According to DFT (PBEsol), ordered Cs₀.₅Rb₀.₅Br (P6̄m2, #187) has a calculated VBM–CBM gap of 3.93 eV.
According to vdW-DF3-opt1, Hf₂MoAg (P4/mmm, #123) has a calculated VBM–CBM gap of 0.00 eV.
According to hybrid DFT (HSE06), LaPtAs (I4₁md, #109) ((110)-plane biaxial strain: +3%) has a calculated VBM–CBM gap of 0.00 eV.
According to DFT (LDA), ZrSn₂S₆ (R3̄, #148) has a calculated VBM–CBM gap of 0.36 eV.
According to DSH, CuBiZrS4 (Imma) has a calculated VBM–CBM gap of 0.98 eV.
According to mBEEF, Zr6GaSb (Pm-3) has a calculated VBM–CBM gap of 0.00 eV.
According to hybrid DFT (HSE06), Na₆OTe₂ (Fm3̄m, #225) has a calculated VBM–CBM gap of 1.46 eV.
At the hybrid DFT (HSE06) level, PbFCl-type LaSeF shows a calculated VBM–CBM gap of 1.99 eV. In the lab, it shows a band gap of 2.3 eV (powder, diffuse reflectance).
At the DFT (PBEsol) level, K₂TeBr₃Cl₃ (Cm, #8) (keeping the Rb₂TeBr₃Cl₃ lattice) shows a calculated VBM–CBM gap of 2.35 eV.
According to DFT (LDA), TiS₂ (R3m, #160) has a calculated VBM–CBM gap of 0.00 eV. Measurements on TiS2 (CdI2 type, P-3m1) find a band gap of 0.3 eV (single crystal).
At the PBEsol+DMFT level, Cr₂MoRu (R3̄m, #166) (keeping the Cr₂MoFe lattice) shows a calculated VBM–CBM gap of 0.00 eV.
At the evGW0@r²SCAN level, Al₅C₃N (P6₃mc, #186) (+3% biaxial strain in (101̄0), no Poisson relaxation) shows a calculated VBM–CBM gap of 1.47 eV. Experiment gives unstrained Al5C3N (alloy, P63/mmc) a band gap of 2.2 eV.
At the hybrid DFT (HSE06) level, Na₂MoBr₆ (R3̄, #148) (uniaxial [112̄0] strain of -4.5%, laterally clamped) (remark: doubtful) shows a calculated VBM–CBM gap of 1.07 eV.
According to ωB97X, CaHfN₂ (R3̄m, #166) has a calculated VBM–CBM gap of 5.97 eV.
According to hybrid DFT (HSE06), Hf₃Pb (Pm3̄m, #221) has a calculated VBM–CBM gap of 0.00 eV.
According to DFT (PBEsol), SrCuN (P4₂/mmc, #131) (keeping the CaCuN lattice) has a calculated VBM–CBM gap of 0.00 eV.
According to DFT (LDA), φ-AgIn₂ ((001)-plane biaxial strain: -1%) has a calculated VBM–CBM gap of 0.00 eV. When unstrained AgIn2 (C16, I4/mcm) is measured, the band gap is 0 eV (a metal, no gap).
At the PBE0 level, CsYW₂O₈ (P3̄m1, #164) shows a calculated VBM–CBM gap of 6.96 eV.
At the PBEsol0 level, InFeF₆ (P1̄, #2) (uniaxial [112̄0] strain of -1.5%, laterally clamped) shows a calculated VBM–CBM gap of 5.84 eV.
According to HISS, ordered ZnSe₀.₂₅Te₀.₇₅ (P4̄m2, #115) has a calculated VBM–CBM gap of 2.46 eV.
According to vdW-DF3-opt1, 1T-TiSe₂ (ε_[11̄00] = -1.2%, uniaxial) has a calculated VBM–CBM gap of 0.00 eV. In experiments on unstrained TiSe2 (P-3m1), the band gap is 0.07 eV.
According to DFT (r2SCAN), Zr (Fm-3m) has a calculated VBM–CBM gap of 0.00 eV. In the lab, Zr (P63/mmc) shows a band gap of 0 eV (a metal, no gap).
At the DFT (LDA) level, Tl₇InS₄ (P3m1, #156) shows a calculated VBM–CBM gap of 0.24 eV.
According to HISS+SOC, Ga₃Al₃B₂Sb₈ (R3m, #160) (remark: doubtful: so small a gap may close between the k-points) has a calculated VBM–CBM gap of 0.05 eV.
According to hybrid DFT (HSE06), La6Zn4AlIn (I4/mmm) has a calculated VBM–CBM gap of 0.00 eV.
According to HSE03, SnPtS₄ (P2/m, #10) has a calculated VBM–CBM gap of 0.34 eV.
According to HISS, Ca₂CrSbO₆ (C2/m, #12) has a calculated VBM–CBM gap of 4.86 eV.
At the hybrid DFT (HSE06) level, fluorite-type PtSn2 (Fm-3m) (+2% biaxial strain in the (111) plane) shows a calculated VBM–CBM gap of 0.00 eV.
According to DFT (PBEsol), ordered Mg₀.₇₅Cd₀.₂₅S (P4̄3m, #215) (uniaxial [001] strain of -2.25%, laterally clamped) has a calculated VBM–CBM gap of 2.67 eV.
According to DFT (r2SCAN), ZnHgPb₂O₆ (R3, #146) has a calculated VBM–CBM gap of 0.00 eV.
At the DFT (PBEsol) level, Hf₂GeSiO₈ (Cmm2, #35) (keeping the Hf₂SnSiO₈ lattice) shows a calculated VBM–CBM gap of 2.27 eV.
At the hybrid DFT (HSE06) level, Ta₃As (Pm3̄n, #223) shows a calculated VBM–CBM gap of 0.00 eV.